crystal, symmetry, system, functional, result, observed
tetragonal PbWO4, -, -, vdW-DF2, B_0 66 GPa, "bulk modulus = 64 GPa (single crystal, high-pressure single-crystal X-ray diffraction)"
rock-salt RbI, -, -, HSE06+D3, ω_TO(Γ) 84.7 1/cm, zone-centre TO phonon = 74.6 cm⁻¹ (infrared absorption maximum)
lacunar spinel GaNb4S8, -, -, HSE, ΔH_f -1.16 eV per atom, -
RbAuCl4, C2/c, -, MS2, mean atomic volume 30.3 Å³ per atom, volume = 29.33 Å³/atom (diffraction)
A15 Nb3Al, -, -, vdW-DF2, length of lattice vector a 5.287 Å, "a = 5.187 Å (A15, pressed powder fired in helium)"
rock-salt UO, -, -, vdW-DF-cx, mean atomic volume 13.9 Å³ per atom, volume = 14.89 Å³/atom (diffraction)
rhombohedral Bi2Se3, -, -, rev-vdW-DF2, ΔH_f -0.38 eV per atom, "formation enthalpy = -139.6 kJ/mol (powder, 298 K, EMF of concentration cells)"
kamiokite (Fe2Mo3O8), -, on the r2SCAN+U structure, CAM-B3LYP, computed direct gap E_g^dir 5.35 eV, "band gap = 1.08 eV (300 K, ellipsometry)"
Heusler Co2TiAl, -, -, rev-vdW-DF2, μ_spin(Co) 0.59 Bohr magnetons, ordered moment = 0.35 μB (for Co)
RbSc(SeO3)2, P6_3mc, -, r²SCAN, atomization energy per atom 4.58 eV per atom, -
Gd2CuO4, I4/mmm, -, r²SCAN, length of lattice vector a 3.880 Å; cell parameter along the c axis 11.863 Å, "a = 3.89, c = 11.8 Å (diffraction)"
NaNO2, Imm2, -, HSE06+D3, ΔH_f -0.92 eV per atom, "formation enthalpy = -359 kJ/mol (rhombic, 298 K)"